Calculated properties

compound, symmetry, system, experimental value, functional, remark, result
AuNO₃, R3̄c, -, -, PBEsol, without LO-TO splitting, highest Γ-point phonon frequency 1217 1/cm
Au₂HgGeS₂Te₂, Fmm2, -, -, r2SCAN, -, volumetric mass density 7.547 g cm⁻³; average nearest-neighbour interatomic distance 2.459 Å; b lattice parameter 8.749 Å; c-axis lattice parameter 11.71 Å; mean Au-site bond distance (CN = 4) 2.626 Å
In2SnCl2Br2, C2/m, -, -, rVV10, -, Debye temperature derived from elastic moduli 110.8 K
Cd₃Zn₃S₅Se, P3m1, -, -, B1WC, -, computed minimum direct band gap 2.160 eV
SrPb₂O₂Br₂, C2/m, -, -, r2SCAN, doubtful: it includes the strain energy of another functional's geometry, ΔEf -1.81 eV/atom
Hf3ZrO2S2, P3m1, -, -, LAK, doubtful: it includes the strain energy of another functional's geometry, ΔEf -1.79 eV/atom
AlO, Immm, -, -, r2SCAN, -, volumetric mass density 2.854 g cm⁻³; average nearest-neighbour interatomic distance 1.887 Å; a-axis lattice constant 3.257 Å; b lattice parameter 3.704 Å; c-axis lattice parameter 8.292 Å; mean Al-site bond distance (CN = 4) 1.917 Å
Ag2ZnSnS4, I-4, -, -, r2SCAN, -, lowest zone-centre optic mode frequency (negative when imaginary) 32.25 1/cm
wolframite InTaO₄, P2/c, "(001) biaxial strain, ε = +1%", -, vdW-DF3-opt1, -, computed minimum direct band gap 3.756 eV
SnHfO3, Pm-3m, -, -, PBEsol, -, electron band mass 0.24 m0
Sc₄InB₂S, P6̄m2, -, -, HISS, -, electronic density of states near the Fermi level (within about 0.2 eV) 0.410 states/eV per atom
CaMgZn2Bi2N6, P1, -, -, r²SCAN+D3(BJ)-ATM, -, electron band mass 0.09 m0
Ru₂Cu₃, I4/mmm, -, -, PBEsol, -, lowest zone-centre optic mode frequency (negative when imaginary) 91.60 1/cm
SrSiF₆, R3̄, -, -, r2SCAN, without LO-TO splitting, highest Γ-point phonon frequency 721 1/cm
SO₂Cl₂, Fdd2, under 6 GPa, -, r²SCAN+D3(BJ), -, longest Cl bond length in the first coordination shell 1.981 Å; relative volume change -22.10 %
Sr₂NaLaIr, P4/mmm, keeping the Sr₂CaLaIr lattice, -, PBEsol, -, (ρλ)_c 28.97 10⁻¹⁶ Ω m²
Ba6InGaO10, I-42m, -1.5% biaxial strain in the (001) plane, -, r2SCAN, -, electronic density of states near the Fermi level (within about 0.4 eV) 1.045 states/eV per atom; strain energy 2.588 meV per atom; average in-plane stress (σxx + σyy)/2 (tensile > 0) -1.698 GPa
La₂AuZnSi₂, P6̄m2, -, -, PET-OMAD-S (machine-learned potential), -, single-crystal elastic constant C44 48.37 GPa; Poisson's ratio (Voigt–Reuss–Hill average) 0.280; polycrystalline longitudinal sound velocity 4.375 km/s; transverse sound velocity vt of the polycrystalline aggregate 2.420 km/s; Debye temperature derived from elastic moduli 285.8 K
Sc₂Zn₄AlGa₃, C222, -, -, HSE06, -, V/N 17.2 Å3/atom
thortveitite-type Mg₂P₂O₇, -, -, volume = 10.69 Å³/atom (diffraction), optB88-vdW+U, -, V/N 10.8 Å3/atom
ZrTi₂N₃, P4/nmm, -, -, PET-OMat-S (machine-learned potential), -, single-crystal elastic constant C44 116.6 GPa; Poisson's ratio (Voigt–Reuss–Hill average) 0.257; polycrystalline longitudinal sound velocity 8.496 km/s; transverse sound velocity vt of the polycrystalline aggregate 4.856 km/s; Debye temperature derived from elastic moduli 731.7 K
Sc₄In₂GaN₇, R3m, -, -, HSE06, -, computed minimum direct band gap 2.763 eV
CSe₂, C222₁, -, -, DD-r²SCANH, -, computed VBM–CBM gap 1.50 eV
Ba₃Sr₃As₄P₂, P6̄2m, -, -, r2SCAN, -, electron band mass 0.29 m0
NbZrS₃Te, P3m1, -, -, OFR2, doubtful: it includes the strain energy of another functional's geometry, ΔEf -1.24 eV/atom
Sr₃Ta₂O₈, R3̄m, -, -, SevenNet-0 (machine-learned potential), -, lowest zone-centre optic mode frequency (negative when imaginary) -102.5 1/cm
Ba₂ScAsS₂O₄, I4/mmm, -, -, PBEsol, -, hole effective mass (harmonic mean over directions) 0.633 m0; largest normal-mode wavenumber at the simulation cell's Brillouin-zone center 534.9 1/cm
Ga₄AlPAs₄, R3m, "(0001) biaxial strain, ε = -0.75%", -, PET-OMat-S+D3(BJ) (machine-learned potential), without LO-TO splitting, highest Γ-point phonon frequency 439 1/cm
NbNiSn, F4̄3m, -, -, PBEsol, -, electronic density of states near the Fermi level (within about 0.2 eV) 1.242 states/eV per atom; mean carrier speed at the Fermi energy 2.291 10⁵ m/s; G_VRH 69.79 GPa; aggregate Young's modulus Y (VRH) 182.6 GPa; single-crystal elastic constant C11 262.9 GPa; single-crystal elastic constant C12 106.6 GPa
HfSH2, Pmn21, on the lattice of HfSeH2, -, PBEsol, -, lowest zone-centre optic mode frequency (negative when imaginary) 93.79 1/cm
Cs2TeCl4I2, I4/m, -, -, SevenNet-0+D3(BJ) (machine-learned potential), doubtful: it relaxed to a cell whose proportions differ from the given one's by over 8%, single-crystal elastic constant C44 0.36 GPa; Poisson's ratio (Voigt–Reuss–Hill average) 0.439; polycrystalline longitudinal sound velocity 1.819 km/s; transverse sound velocity vt of the polycrystalline aggregate 0.600 km/s; Debye temperature derived from elastic moduli 61.20 K
NiCuIn₄, P4/mmm, -, -, PBEsol, -, electron-phonon resistivity at 300 K 5.1 μΩ cm